Computed values

- Lu₂TeO₆ (P321): r2SCAN magnetic moment per atom 0.0 Bohr magnetons per atom
- TaAs (I41md): r2SCAN formation energy from the elements -0.6 eV atom⁻¹
- Hg3Te2Cl2 (I213): HSE06 theoretical smallest direct gap 2.87 eV; vs lab value: smallest direct gap 2.82 eV (295 K, absorption edge)
- LaB3O6 (C2/c): r2SCAN ρ 4.20 g/cm3, formation energy ΔE_cp relative to the most competing phases 6 meV atom⁻¹, cohesive energy 6.93 eV atom⁻¹; vs lab value: density 4.2 g/cm³ (single crystal, X-ray density, X-ray diffraction)
- ZnTiSb₂O₆ (R3): r²SCAN+rVV10 formation energy from the elements -2.0 eV atom⁻¹
- RbBiF₄ (I4₁/amd): r2SCAN theoretical smallest direct gap 5.28 eV
- AgTe₂I (P2₁/c): HSE06 theoretical bandgap energy 1.7 eV
- LuBi3O6 (R-3): HSE06 theoretical bandgap energy 3.5 eV
- Rh6Ir3Au (P4/mmm): r2SCAN theoretical bandgap energy 0.0 eV
- InSnF3 (P212121): optB86b-vdW formation energy from the elements -2.1 eV atom⁻¹
- (110)-oriented B2 LaMg surface (Pm3̄m): PBE work function φ 3.2 eV
- YbRhGe (Pnma): r2SCAN formation energy from the elements -0.9 eV atom⁻¹
- (101̄1)-oriented LiGaGe surface (P6₃mc): PBE γ_surf 0.7 J m-2
- Na₂Zr₄Au₃ (I4/mmm): r²SCAN+rVV10 ρ 8.19 g/cm3, formation energy ΔE_cp relative to the most competing phases 54 meV atom⁻¹, cohesive energy 4.54 eV atom⁻¹, density of states at the Fermi level 0.46 per eV per atom
- Pd2Pt5Rh2Te8 (Cm): r²SCAN+rVV10 ρ 10.64 g/cm3, formation energy ΔE_cp relative to the most competing phases 63 meV atom⁻¹, cohesive energy 4.50 eV atom⁻¹, density of states at the Fermi level 0.50 per eV per atom
- SrPdAs (P63/mmc): r²SCAN+rVV10 formation energy from the elements -1.1 eV atom⁻¹
- AcCuSe₂ (P2₁/c): r2SCAN magnetic moment per atom 0.0 Bohr magnetons per atom
- Si: the Si(001) surface with 1 As, 2 Cl and 2 H added, structure 774663: r2SCAN E − E_start -0.96 eV
- SnS doped to 10^19.58 cm⁻³ with sodium and grown at 520 °C with the anion chemical potential a fraction 1 of the way from the anion-poor to the anion-rich limit: our DFT code (r²SCAN) log₁₀ of the hole density in cm⁻³ 20.12, thermal ionisation energy of the acceptor 0.00141 eV, decimal logarithm of the compensation charge density in cm⁻³ 13.79, chemical potential excess over saturation -0.265 eV
- NaAlS₂ (I4̄2d): r²SCAN+rVV10 magnetic moment per atom 0.0 Bohr magnetons per atom
- H|Ge1Si2|H at −1% strain with 15×10¹² electrons per cm²: VASP (PBE, rigid bands) band gap change due to the Stark effect 90 meV, V_G 2.12 V, gate-stack CET 1.70 nm
- Al₂SeS₂ (I4₁md): r²SCAN+rVV10 average volume per atom 24 Å³ per atom
- MnIBr (P222₁): r²SCAN+rVV10 magnetic moment per atom 0.0 Bohr magnetons per atom
- GaSe, doped with 10^16.5 cm⁻³ Zn, grown at 900 °C with anion share 1: VASP (PBEsol with hybrid band edges) log₁₀ of the hole density in cm⁻³ 14.21, decimal logarithm of the compensation charge density in cm⁻³ 16.54, chemical potential excess over saturation -0.572 eV